First-principles data

compound; space group; case; theory; result; expt.
Se2Ti; -; 2D sheet; DFT-LDA; WF 5.5 eV; -
GeS4Sc2; F222; -; r2SCAN meta-GGA; "lattice constant a 7.422 angstrom; length of lattice vector b 7.424 angstrom; c 10.48 angstrom; mass per unit volume 3.346 g/cc; average distance from each atom to its closest neighbor 2.556 angstrom"; -
MgGaAlS3Se; Cm; -; HSE06+BSE; index of refraction at 589 nm (excitons included) 2.489; -
CoMn2Si3; Cmmm; +4.5% uniaxial strain parallel to [100]; PBEsol+DMFT; calculated bandgap 0.0 eV; -
Ca3Ga3Si2TaO14; P321; -; Hartree-Fock; calculated bandgap 14.7 eV; -
Ru2CoNiAl4; I-4m2; -; r2SCAN meta-GGA; "mass per unit volume 7.129 g/cc; average distance from each atom to its closest neighbor 2.506 angstrom; lattice constant a 5.840 angstrom; c 11.68 angstrom"; -
BiO6SrTa; P312; -; HSE06 hybrid DFT; "calculated E_g (direct) 3.224 eV; hole effective mass (harmonic mean over directions) 5.190 m0"; -
Mo6PbSn; Pm-3; under biaxial strain of -0.75% in the (001) plane; DFT (PBEsol); cell volume per atom 16 A^3/atom; -
Ag2CdSe4Sn; Fmm2; -; PET-OMat-S (machine-learned potential); cell volume per atom 29 A^3/atom; -
NiTa7; Im-3m; -; DFT-LDA; N(E) within ~0.2 eV of E_F 1.005 states/eV per atom; -
Co6Fe4NiPd5; P-1; -; DFT (PBEsol); cell volume per atom 12 A^3/atom; -
AuRbTe2Zn; Cmme; under biaxial strain of +2.4% in the (010) plane; DFT (PBEsol); calculated bandgap 1.0 eV; -
FeSbSe; P21/c; +2.4% biaxial strain parallel to (001), zero out-of-plane strain; HSE06 hybrid DFT; "calculated E_g (direct) 1.417 eV; strain energy 17.58 meV/atom; average in-plane normal stress (+ tensile, − compressive) 6.327 GPa"; -
Ir3Ge7-type Mo3Sb7; -; +2% [001] uniaxial strain, lateral dimensions fixed; DFT (PBEsol); "N(E) within ~0.4 eV of E_F 0.834 states/eV per atom; strain energy 4.694 meV/atom; uniaxial normal stress (compression negative) 3.442 GPa"; -
Pd5ZnSb; P4/mmm; -; r2SCAN meta-GGA; cell volume per atom 17 A^3/atom; -
B3Cr5; I4/mcm; under biaxial strain of -0.75% in the (001) plane; PET-MAD-S 1.6 (machine-learned potential); cell volume per atom 9 A^3/atom; unstrained B3Cr5 (I4/mcm): volume = 9.91 Å³/atom (diffraction)